First-principles data

## TiSiC2 (P3m1, trigonal)
MACE-MPA-0 (machine-learned potential) results
bulk elastic modulus: 166 GPa

## PtNi3SiGe3 (Pm, monoclinic), uniaxially strained by -2.4% along [001]
r2SCAN results
near-Fermi-level density of states (DOS, window half-width ≈ 0.2 eV): 0.285 states/eV per atom

## tetragonal strontium acetylide (I4/mmm, tetragonal), uniaxially strained by +3% along [001]
PBE results
lattice parameter a: 4.100 angstrom
c-axis lattice parameter: 7.010 angstrom
ρ_calc: 3.147 g/cc
average distance from each atom to its closest neighbor: 1.801 angstrom
d_min(C–first shell): 1.264 angstrom
longest C–X distance (X = first-shell neighbor): 1.264 angstrom
experimental value: unstrained SrC2 (I4/mmm): a = 4.11 Å, density 3.19 g/cm³ (pycnometry)

## SnGeSSe, sheet, isotropic in-plane strain of +2%
PBEsol results
remark: doubtful
ionization energy: 4.97 eV